DD-r2SCANH gives Mg2SiO4 (Fd-3m) an E$_{g}$^dir − E$_{g}$ (DD-r2SCANH) of 0.02 eV. r2SCAN+rVV10 gives the rhombohedral lithium aluminum disulfide (10-17) surface (R-3m) a specific surface energy of 0.60 J/m^2. r2SCAN meta-GGA gives LaLu2O3N (Pnma) a volume per atom of 13.7 Å^3/atom. r2SCAN meta-GGA gives rhombohedral Li$_{14}$Zn$_{12}$N$_{13}$ (R3) a rigidity modulus of 90 GPa and a modulus of elasticity of 218 GPa. r2SCAN meta-GGA predicts that monoclinic Na$_{2}$BiNbO$_{6}$ (P2$_{1}$/c) has a net magnetic moment μ of 0.00 μ_B/atom. r2SCAN meta-GGA predicts that the (101) surface of Si12O23 (P2) has a specific surface energy of 1.13 J/m^2. r2SCAN meta-GGA predicts that monoclinic Sc$_{4}$Hf$_{2}$C$_{5}$ (C2/m) has a volume per atom of 14.3 Å^3/atom. r2SCAN+rVV10 gives orthorhombic La$_{2}$IrSi$_{3}$ (Fmmm) a net magnetic moment μ of 0.00 μ_B/atom. HSE06+D3 predicts that monoclinic TlBi$_{3}$In$_{7}$SbS$_{18}$ (Pm) has a heat of formation of -0.55 eV atom⁻¹. r2SCAN meta-GGA predicts that the (103) surface of Sc3TaFe8 (P-4m2) has a specific surface energy of 2.29 J/m^2. r2SCAN, over all directions gives K2Pb2O3 (I213) an effective mass of electrons of 0.48 m_0. r2SCAN meta-GGA predicts that TbScPd (I41/amd) has a volume per atom of 22.2 Å^3/atom. HSE06 hybrid DFT predicts that rhombohedral RbTiO(OH)$_{3}$ (R-3) has a calculated minimum vertical gap between the valence and conduction bands of 6.66 eV, a calculated SOC-corrected band gap of 6.55 eV, a ρ of 2.52 g cm⁻³ and a decomposition energy (negative if stable) of 32 meV per atom. r2SCAN meta-GGA gives L12 Cu$_{3}$Au a volume per atom of 13.0 Å^3/atom. As measured, Cu3Au (Pm-3m) has a volume of 13.08 Å³/atom (diffraction). r2SCAN+rVV10 gives orthorhombic TiNbSi$_{4}$ (F222) a volume per atom of 14.2 Å^3/atom. r2SCAN meta-GGA predicts that rhombohedral LiPt$_{2}$Al$_{4}$ (R-3m) has a ⟨γ⟩_Wulff of 1.33 J/m^2, a fraction of the Wulff shape covered by the predominant {hkl} family of 36 %, a flatness of the Wulff polyhedron of 1.16, an elongation ratio of the Wulff shape of 1, a Wadell sphericity of the Wulff polyhedron of 0.92 and a 5 nm particle formation energy of -0.778 eV atom⁻¹. the study of doping limits (r2SCAN+rVV10, against HSE06's band edges) predicts that hexagonal ordered GeSe$_{0.75}$S$_{0.25}$ (P6$_{3}$mc) has an n-type doping limit (E$_{CBM}$ − E$_{F}$) of 0.55 eV and a p-type Fermi-level pinning energy above the valence-band maximum of -1.26 eV. r2SCAN+rVV10 gives the tetragonal indium monochloride (1 0 3) surface (I-42m) a specific surface energy of 0.24 J/m^2. r2SCAN meta-GGA predicts that trigonal CoNi$_{2}$Si$_{6}$ (P-3m1) has a bulk modulus of 183 GPa. r2SCAN+U predicts that monoclinic Gd$_{7}$Cu$_{16}$TaO$_{32}$ (C2) (remark: the magnetic order is undecided) has a site magnetic moment (max.) of 6.89 μB, a μ$_{0M}$ of 1.12 T and a FM stabilisation energy against the most favourable competing order of 0.0 meV per magnetic atom. HSE06 hybrid DFT predicts that tetragonal magnesium germanium diphosphide (P4$_{1}$2$_{1}$2) has a calculated band gap of 1.84 eV. Experiment gives MgGeP2 (sphalerite, F-43m) a band gap of 2.0 eV. r2SCAN+rVV10 gives monoclinic KMg$_{2}$InO$_{4}$ (P2/m) a ρ of 4.71 g cm⁻³, a decomposition energy (negative if stable) of 89 meV per atom and an atomization energy per atom of 4.69 eV atom⁻¹. DFT (PBEsol) gives monoclinic IrSi$_{2}$ (C2/m) a heat of formation of -0.59 eV atom⁻¹. r2SCAN+rVV10 gives ZrTaO3F3 (Pnma) a net magnetic moment μ of 0.00 μ_B/atom. r2SCAN meta-GGA gives tetragonal CsThIr$_{4}$Ge$_{4}$ (P4/mmm) a calculated band gap of 0.00 eV. r2SCAN meta-GGA gives tetragonal Pd$_{2}$CuAl (I4/mmm) a ρ of 9.28 g cm⁻³, a decomposition energy (negative if stable) of -19 meV per atom, an atomization energy per atom of 4.56 eV atom⁻¹ and an electronic density of states at the Fermi level N(E$_{F}$) of 0.23 per eV per atom. r2SCAN+rVV10 predicts that the rhombohedral Ca$_{4}$Sn$_{3}$Te$_{7}$ (01-18) surface (R-3m) has a specific surface energy of 0.49 J/m^2. a learned potential, on a structure that the potential relaxed and DFT didn't gives rhombohedral strontium cerium oxide (R3c) an equilibrium volume V$_{0}$ from ML force field relaxation only (no DFT relaxation) of 15.96 Å^3/atom, a formation energy from a machine-learning potential on its own relaxed structure without DFT relaxation of -3.491 eV atom⁻¹ and a ML-potential decomposition energy (negative if stable, structure relaxed by the potential and not by DFT) of 49 meV per atom. Experimentally, SrCeO3 (Pnma) has a formation enthalpy of -1687 kJ/mol (298.15 K, solution calorimetry in HCl + KI). HSEsol predicts that In15BAs16 (I-43m) has a net magnetic moment μ of 0.00 μ_B/atom. HSE06 hybrid DFT predicts that a neutral missing oxygen atom in rhombohedral BaCa$_{2}$(AsO$_{4}$)$_{2}$ (R-3) (μ_O at the O-rich limit) has a formation energy of 2.37 eV. DD-RSH-CAM with spin-orbit coupling predicts that tetragonal Zn$_{2}$Sn$_{5}$P$_{8}$ (P-42m) has a calculated smallest vertical gap relative to the band gap E$_{g}$, both from DD-RSH-CAM of 0.00 eV. r2SCAN meta-GGA predicts that the tetragonal Ta$_{2}$Ru$_{4}$SnGe (1 1 1) surface (P4/mmm) has a work function Φ of 4.03 eV.